DFT-HSE06 run on C12H18Cl2N2PdS in P-1, No. 2 finished: calculated minimum vertical gap between the valence and conduction bands = 3.61 eV, calculated Eg^SOC = 3.49 eV
DFT-HSE06 run on LaBrCl2 in P21/m, No. 11 finished: calculated minimum vertical gap between the valence and conduction bands = 5.15 eV, calculated Eg^SOC = 5.04 eV, calculated lowest direct bandgap including spin-orbit interaction = 5.04 eV
GW (G₀W₀@r²SCAN) run on BaSe3 in P-421m, No. 113 finished: calculated minimum vertical gap between the valence and conduction bands = 2.37 eV, VBM quasiparticle weight Z = 0.76, Z factor at the conduction band edge = 0.78, calculated Eg^SOC = 2.22 eV, calculated lowest direct bandgap including spin-orbit interaction = 2.32 eV [observed: smallest direct gap 1.7 eV (powder, optical absorption edge), band gap 1.6 eV (powder, optical absorption edge)]
GW (G₀W₀@HSE06) run on AgHg2InTe4 in I-42m finished: calculated minimum vertical gap between the valence and conduction bands = 0.59 eV, VBM quasiparticle weight Z = 0.74, Z factor at the conduction band edge = 0.76
DFT-HSE06 run on Co3MgP8O24 in C2, No. 5 finished: calculated minimum vertical gap between the valence and conduction bands = 4.95 eV
DFT-HSE06 run on PdHgP2O7 in C2/c, No. 15 finished: calculated minimum vertical gap between the valence and conduction bands = 3.50 eV, calculated Eg^SOC = 3.38 eV, calculated lowest direct bandgap including spin-orbit interaction = 3.43 eV
DFT-HSE06 run on C6H6AgNO4 in P21/c, No. 14 finished: calculated minimum vertical gap between the valence and conduction bands = 3.17 eV, calculated Eg^SOC = 3.13 eV
DFT-HSE06 run on AlBa3P3 in Pnma, No. 62 finished: calculated minimum vertical gap between the valence and conduction bands = 1.13 eV, calculated Eg^SOC = 1.12 eV
DFT-r2SCAN run on IrNaFr2F6 in Fm-3m, No. 225 finished: calculated minimum vertical gap between the valence and conduction bands = 2.81 eV, calculated Eg^SOC = 2.50 eV, calculated lowest direct bandgap including spin-orbit interaction = 2.50 eV
DFT-HSE06 run on Ba3SrTa2O9 in P63/m finished: calculated minimum vertical gap between the valence and conduction bands = 5.75 eV, calculated Eg^SOC = 5.67 eV, calculated lowest direct bandgap including spin-orbit interaction = 5.71 eV
DFT-HSE06 run on Th2NaP3 in Immm, No. 71 finished: calculated minimum vertical gap between the valence and conduction bands = 0.82 eV, calculated Eg^SOC = 0.74 eV, calculated lowest direct bandgap including spin-orbit interaction = 0.84 eV
DFT-r2SCAN run on scheelite-type MoRaO4 finished: calculated minimum vertical gap between the valence and conduction bands = 4.58 eV, calculated Eg^SOC = 4.55 eV